Calculated properties

K2InGaSe4 (space group I-42m) by mBJ -> hole mass (harmonic mean over directions) 0.959 m_e
Ag2CuAl9 (space group P4/mmm), +0.8% (001) biaxial strain by PET-OMat-S (machine-learned potential) -> volume 16.4 Å³/atom
Ni3Fe (space group Fm-3m) by AM05 -> energy of formation 0.03 eV/atom
Zr3C2 (space group P63/mmc) by r²SCAN -> density of states within about 0.2 eV of the Fermi level 0.239 states/eV per atom
alpha-cristobalite SiO2 (space group P41212) by PBE (remark: doubtful: it includes the strain energy of another functional's geometry) -> energy relative to the P3221 structure -8.33 meV/atom
AuIn (space group P4/mmm), input structure in space group P4/mmm by PBEsol -> volume 19.9 Å³/atom
BaCaZr2O6 (space group P4/mmm) by r²SCAN (remark: doubtful: it includes the strain energy of another functional's geometry) -> energy of formation -3.54 eV/atom
rock-salt strontium sulphide by revPBE -> volume 28.5 Å³/atom; vs experiment: volume 27.14 Å³/atom (diffraction)
Cs2MnSnTe4 (space group Fddd), uniaxial strain ε = +3.6% along [010] by r²SCAN -> mean electron mass 0.31 m_e
VWSi4 (space group C2/m) by LDA -> density of states within about 0.2 eV of the Fermi level 0.320 states/eV per atom
WMo2 (space group P-3m1), uniaxial strain ε = +1.2% along [0001] by PBEsol (remark: without LO-TO splitting) -> top optical phonon 241 cm-1
Cs2SrMn2F8 (space group R-3m) by PBE+U -> lattice constant a 6.497 Å, lattice constant c 22.72 Å
CdZn2Te3 (space group P63mc) by PBEsol -> mean electron mass 0.07 m_e
AuCuSn2 (space group P-6m2), -0.8% (0001) biaxial strain by MACE-MPA-0 (machine-learned potential) -> volume 21.4 Å³/atom
PrLaAl2Si2 (space group Imm2) by PET-OMat-S (machine-learned potential) (remark: without LO-TO splitting) -> top optical phonon 417 cm-1
Ce4MnFe3Si4 (space group P-4m2) by PET-OMat-S (machine-learned potential) -> energy of formation -0.59 eV/atom
ordered Mg0.125Zn0.875O (space group Pm) by PBE -> hole mass (harmonic mean over directions) 0.552 m_e
ordered SnS0.5Se0.5 (space group R-3m), at p = 0.5 GPa by PBEsol -> volume 24.7 Å³/atom
ordered Mg0.25Zn0.75S (space group P3m1) by PET-OMat-S (machine-learned potential) -> volume 20.9 Å³/atom
TaSiC2 (space group Pm), uniaxial strain ε = -2.25% along [001] by r²SCAN -> longest distance from Ta to its first shell of neighbours 2.160 Å, mean transverse strain 0.752 %
KFeHf2O6 (space group Amm2) by PBE -> volume 14.0 Å³/atom
Ga2Al3N2As3 (space group Cm) by PBE -> mean distance from the N site to its 4 nearest neighbours 2.021 Å
NbSiAs (space group P4/nmm) by PBE -> density 6.635 g/cm³, mean distance to the nearest neighbour 2.620 Å, lattice constant a 3.511 Å, lattice constant c 7.957 Å, mean distance from the Nb site to its 9 nearest neighbours 2.707 Å; vs experiment: a = 3.491, c = 7.899 Å (diffraction)
ZrN (zirconium mononitride) (space group Fm-3m), fixed TiN cell by PBEsol -> density of states within about 0.2 eV of the Fermi level 0.255 states/eV per atom, mean Fermi velocity 12.35 10⁵ m/s, shear modulus (Hill average) 258.2 GPa, Young's modulus (Hill average) 686.8 GPa, elastic constant C11 1521 GPa, elastic constant C12 249.7 GPa; vs experiment: unstrained ZrN (fcc, Fm-3m): Young's modulus 510 GPa; unstrained ZrN (rock salt, Fm-3m): shear modulus 153 GPa (average shear modulus)